Calculated properties

Task: estimate the r2SCAN+rVV10 result for tetragonal RbAgH3 (I4/mmm).
Answer: V/N 15.0 Å³ per atom

Q: What does r2SCAN with independent particles and HSEsol's gap, at long wavelengths give for orthorhombic Ga3AsP3H3 (Cmc21) (gap: own, wavelength: 589, thickness: 500)?
A: The long-wavelength refractive index (IPA) is 2.77 and the long-wavelength birefringence in the independent-particle approximation is 0.009.

Q: What does r2SCAN+U give for monoclinic iron tetrafluoride (C2/c)?
A: The B0 is 21 GPa.

Q: What does PBE0 give for monoclinic CsRb2Hf3Ge3TaO16 (Cm)?
A: The magnetic moment per atom is 0.00 Bohr magnetons per atom.

Q: What does r2SCAN give for the (110) face of tetragonal Mg2SnGeSb4 (I-4) (remark: may be polar)?
A: The surface energy γ is 0.62 J/m².

Task: estimate the G0W0 from r2SCAN result for Ra2HfO4 (Pnma).
Answer: p-type Fermi surface complexity factor Nv*K* from G0W0 1.3, hole mass mh at the G_0W_0 level (min. over directions) 4.72 m0, hole mass mh at the G_0W_0 level (max. over directions) 37.63 m0, assured Fermi surface complexity factor for holes from G0W0 1.3 and assured hole DOS mass mdh from single-shot GW 7.70 m0

Q: What does HSE06 give for orthorhombic DyBiO2Cl2 (Pmma)?
A: The ρ_calc is 6.96 g/cm3 and the signed distance to the hull of all other phases (positive above) is 20 meV atom⁻¹.

Task: estimate the r2SCAN result for tetragonal LaY2Zr6N9 (I4/mmm).
Answer: ΔHf -1.81 eV/atom

Measurements on Ga2Te3 (F-43m) find a thermal conductivity of 0.5 W/(m K) (lowest value, nearly temperature independent).
Task: estimate the r2SCAN+rVV10 result for monoclinic digallium tritelluride (Cc) (temperature: 300).
Answer: c-axis phonon thermal conductivity κph at T = 300 K (Boltzmann transport equation, r²SCAN meta-GGA) 3.88 W/mK

When CaSiO3 (P-1) is measured, the thermal conductivity is 2.6 W/(m K) (wollastonite, ceramic) and the thermal conductivity is 2.5 W/(m K) (wollastonite).
Q: What does r2SCAN give for calcium metasilicate-walstromite?
A: The lattice thermal conductivity along the a axis at 300 K from the Boltzmann transport equation with r2SCAN is 2.83 W/mK, the b-axis lattice thermal conductivity at 300 K from the Boltzmann transport equation with r2SCAN is 2.83 W/mK, the c-axis phonon thermal conductivity κph at T = 300 K (Boltzmann transport equation, r²SCAN meta-GGA) is 2.82 W/mK, the MFP below which phonons contribute 50% of κ_lat at 300 K (r²SCAN, BTE) is 19.1 nm, the direction-averaged phonon thermal conductivity of the isotopically pure crystal at 300 K from the Boltzmann transport equation with r2SCAN is 2.98 W/mK and the proportion of heat-carrying phonon scattering due to four-phonon interactions in an r2SCAN BTE calculation at 300 K is 6.6 %.

Q: What does r2SCAN+rVV10 give for rhombohedral HgTaS2 (R-3m)?
A: The B0 is 38 GPa.

Task: estimate the r2SCANh result for rhombohedral Cd8ZrTi7O24 (R3).
Answer: magnetic moment per atom 0.00 Bohr magnetons per atom

Q: What does r2SCAN+rVV10 give for the (0001) face of hexagonal K2Cu3Se3 (P63/mcm)?
A: The surface energy γ is 0.39 J/m².

Task: estimate the phonons alone in r2SCAN, at 300 K result for Ti4C3O (R-3m).
Answer: mean free path of conduction electrons at 300 K with the r2SCAN meta-GGA 4.9 nm

Task: estimate the HSE06 result for rhombohedral CaGeN2 (R-3m).
Answer: theoretical band-gap energy 3.16 eV

Q: What does HSE06 give for trigonal yttrium trifluoride (P-3c1)?
A: The theoretical band-gap energy is 10.02 eV.

Q: What does r2SCAN give for the (010) face of orthorhombic Zn2GaGeI3 (Pmm2)?
A: The surface energy γ is 0.19 J/m².

Q: What does r2SCAN+rVV10 give for tetragonal ZnInN2 (I-42d)?
A: The magnetic moment per atom is 0.00 Bohr magnetons per atom.

Task: estimate the r2SCAN result for Sc3B4O (P63/mmc).
Answer: r2SCAN electron-phonon resistivity at 300 K in the lowest-resistivity direction, including any SOC correction 18.75 micro-ohm cm

Q: What does HSE06 give for K2GaAlO4 (Pbca)?
A: The theoretical minimum direct band gap is 5.30 eV.

Task: estimate the HISS result for tetragonal HgGeF6 (P42/m).
Answer: theoretical HISS band gap 5.49 eV and theoretical excess of the smallest direct bandgap over the fundamental bandgap at the HISS level 0.13 eV

Q: What does r2SCAN+rVV10 give for the (111) face of monoclinic nitryl fluoride (Cc)?
A: The surface energy γ is 0.13 J/m².

Q: What does r2SCAN give for NiO2 (C2/m)?
A: The shear modulus is 109 GPa and the Young's modulus (Y) is 277 GPa.

Task: estimate the r2SCANh result for monoclinic InAl7N8 (Cm).
Answer: theoretical band gap including spin-orbit coupling 4.54 eV, ρ_calc 3.95 g/cm3 and signed distance to the hull of all other phases (positive above) 46 meV atom⁻¹

Task: estimate the r2SCAN result for tetragonal Be2SeS (P-42c).
Answer: clamped-ion permittivity ε∞ computed with the r2SCAN functional 5.27

Experimentally, RbScO2 (P63/mmc) has a volume of 14.63 Å³/atom (diffraction).
Task: estimate the r2SCAN+rVV10 result for hexagonal RbScO2 (P63/mmc).
Answer: V/N 14.4 Å³ per atom

Q: What does r2SCAN give for ZnIn3Pb3 (P4/nmm)?
A: The magnetic moment per atom is 0.00 Bohr magnetons per atom.

Q: What does isotropic Eliashberg theory in r2SCAN give for ZrNb2C3 (Immm) (spin-orbit: if heavy)?
A: The Tc (isotropic Migdal–Eliashberg) is 9.2 K.

Task: estimate the r2SCAN result for cubic Ti3ZnN (Pm-3m).
Answer: ρ_calc 5.43 g/cm3, signed distance to the hull of all other phases (positive above) 23 meV atom⁻¹, cohesive energy per atom 5.04 eV/atom and DOS at EF 0.61 per eV per atom

Q: What does Boltzmann equation in the hybrid HSE06 give for Pd2Ga2O7 (P2/m)?
A: The HSE06 BTE fraction of phonon thermal conductivity arising from intermode tunneling at 300 K is 6.28 %, the κL,max/κL,min (HSE06, 300 K) is 3.8, the smallest principal value of the lattice thermal conductivity tensor at 300 K (HSE06) is 4.50 W/mK, the mode-averaged phonon linewidth normalized by frequency at 300 K with the HSE06 hybrid functional is 1.6 % and the orientationally averaged κph at T = 300 K from the BTE with HSE06 force constants is 9.37 W/mK.

Task: estimate the PBEsol result for monoclinic MgHf2N3 (C2/m).
Answer: ρel-ph (T = 300 K, lowest-resistivity direction) 19.73 micro-ohm cm, resistivity anisotropy ρ_max/ρ_min 1.11, resistivity due to phonon scattering at 77 K, calculated with Ziman's formula 2.10 micro-ohm cm, phonon-limited (1/ρ)(dρ/dT) at T = 300 K 0.450 % per K, Drude relaxation time at 300 K 8.6 fs and ħω_p (PBEsol) 5.23 eV

Q: What does optB86b-vdW give for BiRuIrTeSe2 (Pc)?
A: The V/N is 20.7 Å³ per atom.